First-principles data

HISS run on Tl2AgRhH6 (space group P-3m1) finished: volume per atom = 14.3 Å^3/atom
MACE-MPA-0 (machine-learned potential) run on Al5As2Sb3 (space group R-3m) finished: volume per atom = 21.4 Å^3/atom
HSE run on Ag2ZnI4 (space group I-4) finished: volume per atom = 37.1 Å^3/atom
GGA-PBEsol run on Ta4ZnGeC2 (space group P-6m2) finished: volume per atom = 14.0 Å^3/atom
LAK run on InMg5 (space group P4/mmm) finished: volume per atom = 22.9 Å^3/atom
GGA-PBEsol run on La4Mg3Ga (space group R-3m), +1.5% uniaxial strain along [1-100] finished: volume per atom = 28.7 Å^3/atom
r²SCAN run on KCaBiI6 (space group P312), +0.8% isotropic strain within the (0001) plane finished: volume per atom = 47.1 Å^3/atom
r²SCAN run on Sc2Te2O6ClF (space group Pm) finished: volume per atom = 17.5 Å^3/atom
GGA-PBEsol run on FeCoNi (space group I4mm) finished: volume per atom = 10.7 Å^3/atom
GGA-PBEsol run on Cs2TlInO4 (space group P2/m) finished: volume per atom = 17.3 Å^3/atom
HISS run on VAu4 (space group C2/m) finished: volume per atom = 17.4 Å^3/atom
SG4 run on ScNiAl (space group P63/mmc) finished: volume per atom = 15.6 Å^3/atom
r2SCAN+SOC run on NbW2MoC4 (space group Cmm2) finished: volume per atom = 10.7 Å^3/atom
GGA-PBEsol run on MgZn3Zr4Rh4 (space group I4mm) finished: volume per atom = 16.3 Å^3/atom
r²SCAN run on Hg2ZnSe3 (space group Cm) finished: volume per atom = 27.2 Å^3/atom
EAM (force field) run on Cu4Al (space group C2/m) finished: volume per atom = 12.9 Å^3/atom
GGA-PBEsol run on Mg4ZnS3Se2 (space group R3m) finished: volume per atom = 23.2 Å^3/atom
r²SCAN run on WMoRuPt (space group Pmmm) finished: volume per atom = 14.9 Å^3/atom
r²SCAN run on Sc2AsPO6 (space group R3m) finished: volume per atom = 14.4 Å^3/atom
r2SCAN+D3(BJ)-ATM run on MgZn4O5 (space group I-4) finished: volume per atom = 11.7 Å^3/atom
Stillinger-Weber (force field) run on 15R-ZnS, +1.6% isotropic strain within the (0001) plane finished: volume per atom = 20.0 Å^3/atom [observed: unstrained ZnS (15-layer polytype, R3m): volume = 19.85 Å³/atom (diffraction)]
vdW-DF-C09 run on NiAs-type MgSe (space group P63/mmc), +1% isotropic strain within the (0001) plane finished: volume per atom = 21.1 Å^3/atom
MACE-MPA-0 (machine-learned potential) run on TaPtPd4 (space group P2/m) finished: volume per atom = 15.6 Å^3/atom
GGA-PBEsol run on GeN (space group Pnnm) finished: volume per atom = 14.7 Å^3/atom
r²SCAN run on BaCoAsO6 (space group P312) finished: volume per atom = 13.4 Å^3/atom
GGA-PBEsol run on alpha′-Ag3In (space group Pm-3m) finished: volume per atom = 17.7 Å^3/atom [observed: volume = 17.79 Å³/atom (diffraction)]
r2SCAN+D3(BJ) run on CsBC (space group P63/mmc) finished: volume per atom = 15.0 Å^3/atom
r2SCAN+rVV10 run on CrMoNi8 (space group P4/m) finished: volume per atom = 10.8 Å^3/atom
HSE run on Cd2HfO4 (space group C2/m), +1.5% isotropic strain within the (001) plane finished: volume per atom = 14.5 Å^3/atom
r2SCAN+D3(BJ) run on ε-InSe, under 6 GPa finished: volume per atom = 25.7 Å^3/atom
HSE run on Sc2IrCu (space group Fm-3m) finished: volume per atom = 16.8 Å^3/atom
M06-SX run on B3 BeS, ε_[001] = +2%, uniaxial finished: volume per atom = 14.4 Å^3/atom